Calculated properties

Q: What does HSEsol give for Mn3Co2PtNi2 in Fmm2 (biaxial ε_∥ = +2.4%, (001) plane)?
A: The calculated VBM–CBM gap is 0.00 eV.

Q: What does r²SCAN give for TaMo2Si2C5 in P3m1?
A: The volume per atom is 12.1 Å³/atom.

Task: estimate the r²SCAN result for Sr4Mg4SnGe3 in Pm.
Answer: crystal density 4.064 g/cm3, average nearest-neighbor distance ⟨d_NN⟩ 2.990 Å, unit-cell parameter a 7.935 Å, cell parameter along the b axis 4.672 Å, c lattice constant 8.645 Å and lattice angle β of the conventional cell 90.37 deg

In the lab, Mo (Im-3m) shows a volume of 15.57 Å³/atom (diffraction).
Task: estimate the LAK result for Mo in P63/mmc.
Answer: volume per atom 16.8 Å³/atom

Q: What does HSE06+D3 give for C5H13Cl3N2Zn in P21 (at 8 GPa)?
A: The longest center-to-vertex distance in the N coordination polyhedron is 1.031 Å and the relative volume change is -22.55 %.

Task: estimate the r²SCAN result for Sr2IrBiO6 in P-1 (remark: not the ground state; doubtful).
Answer: average DOS within approximately ±0.2 eV of the Fermi level 0.315 states/eV per atom, spin polarisation of the electronic states near the Fermi level -97.49 % and maximum atom-resolved spin moment 0.976 μ_B

When unstrained VS (Pnma) is measured, the volume is 14.11 Å³/atom (diffraction).
Task: estimate the SevenNet-l3i5 (machine-learned potential) result for VS in Pnma (+0.8% uniaxial deformation along [100]).
Answer: volume per atom 13.6 Å³/atom

Q: What does HSE give for Sn3Si2C3 in Fmm2 (on the lattice of Ge3Si2C3)?
A: The calculated VBM–CBM gap is 0.00 eV.

Q: What does DFT-LDA give for K5Br4I in C2/m (on the lattice of Tl5Br4I)?
A: The calculated E_g (direct) is 3.516 eV.

Task: estimate the GGA-PBEsol result for C3Ge3Si2 in R3m.
Answer: volume per atom 14.5 Å³/atom

Q: What does PET-OMat-S (machine-learned potential) give for YAl2BN4 in P2/m?
A: The volume per atom is 9.8 Å³/atom.

Task: estimate the GW (G₀W₀@PBEsol) result for HfSiO4 in Cmmm.
Answer: calculated E_g (direct) 3.854 eV

Task: estimate the r²SCAN result for AgHfNbC in P2/m.
Answer: Θ_D (elastic) 388.4 K

Q: What does GGA-PBEsol give for Zr2TiBi in Cmcm?
A: The average DOS within approximately ±0.2 eV of the Fermi level is 1.116 states/eV per atom.

Q: What does GGA-PBEsol give for Na6FeS4 in P63mc?
A: The average DOS within approximately ±0.4 eV of the Fermi level is 0.299 states/eV per atom, the spin polarisation of the electronic states near the Fermi level is -99.74 % and the maximum atom-resolved spin moment is 3.145 μ_B.

Q: What does GGA-PBEsol give for PbCdSn2Se4 in I4/mmm?
A: The average DOS within approximately ±0.2 eV of the Fermi level is 0.083 states/eV per atom.

Task: estimate the rev-vdW-DF2 result for W2VSnTe8 in P3m1.
Answer: crystal density 8.106 g/cm3, average nearest-neighbor distance ⟨d_NN⟩ 2.814 Å, unit-cell parameter a 3.617 Å, c lattice constant 28.17 Å and mean bond length between the Te site and its 3 nearest neighbours 2.814 Å

Q: What does GGA-PBEsol give for MgNiO2 in Pmmm?
A: The ΔH_f is -1.79 eV/atom.

Task: estimate the optB86b-vdW result for PtTlSe in C2/m.
Answer: average DOS within approximately ±0.2 eV of the Fermi level 0.177 states/eV per atom

Task: estimate the PET-OMAD-S (machine-learned potential) result for PbS in Amm2 (biaxial ε_∥ = +1.5%, (001) plane) (remark: doubtful: it relaxed to a cell whose proportions differ from the given one's by over 8%).
Answer: E_strained − E_unstrained 1.068 meV per atom and average in-plane stress (σ_xx + σ_yy)/2 (tensile > 0) 0.383 GPa

Task: estimate the PET-OMAD-S (machine-learned potential) result for InAl3PBi3 in Pmm2 (remark: without LO-TO splitting).
Answer: maximum zone-center phonon frequency (no LO-TO splitting) 366 1/cm

Q: What does PET-OMAD-S (machine-learned potential) give for LaPd2Al2 in P4/nmm (biaxial ε_∥ = +0.5%, (001) plane)?
A: The lowest zone-center optical phonon frequency (negative if imaginary) is 54.89 1/cm.

Q: What does GGA-PBEsol give for RbKLiP in P63mc (remark: doubtful: the gap is so narrow that the bands may be inverted)?
A: The effective mass of electrons is 0.14 m_0.

Q: What does HSE give for IrAuS4 in P2/m (+1.5% biaxial strain in the (001) plane)?
A: The volume per atom is 19.3 Å³/atom.